Formula  Symmetry  Case  Method  Remark  Result  measured
yttrium oxide (Y₂O₃)  R3̄c  arsenic at the oxygen position (As_O), substitution level 1/18  LDA  -  mean distance from the doped site to its 4 nearest neighbours 2.937 Å; change in volume per atom 6.399 %  -
LaYO3  P3m1  (11-20) surface, 7.6 Å film  r²SCAN  doubtful: it includes the strain energy of another functional's geometry  surface energy 1.21 J/m2  -
Cu₈CdMg₃  P4̄m2  neutral copper monovacancy (V_Cu) (site 1 of 2), supercell size: 24 atoms, reference: pure elements  GGA-PBEsol  -  formation energy 1.11 eV  -
zinc-blende GaP  F-43m  (110) surface, 3.8 Å film  GGA-PBEsol  -  electron affinity 3.82 eV  electron affinity 3.74 eV ((110) face, photoemission ionisation energy less the band gap)
(001) ReW₂ surface  Fmmm  13.2-Å-thick slab  revPBE  -  density of states at the Fermi level 0.880 states/eV per atom  -
(001) LaAsO₃ surface  P2₁/m  12.1-Å-thick slab  GGA-PBE  -  ionization energy 5.03 eV  -
TiHfGe₂Si₂  F222  -  PET-OMat-S (machine-learned potential)  without LO-TO splitting  highest zone-center phonon frequency 315 cm-1  -
copper(I) iodide (CuI)  P3m1  atomically thin sheet, 4-layer slab  PET-OMAD-S+D3(BJ) (machine-learned potential)  -  cleavage energy 0.56 J/m2  -
(010) Sn₈AuPd surface  C222  11.5-Å-thick slab  r²SCAN  doubtful: it includes the strain energy of another functional's geometry  surface energy 0.41 J/m2  -
Sb₄S₄BrI₃  Pm  arsenic at the sulfur position (As_S) (site 3 of 4), substitution level 1/8  HSE  doubtful  net spin moment of the cell 0.998 μB  -
(001) ReSTe surface  F4̄3m  15.3-Å-thick slab  GGA-PBE  -  calculated band gap 0.00 eV  -
Mg₃SbAs  Cmme  -  SCAN  -  volume 25.8 Å³/atom  -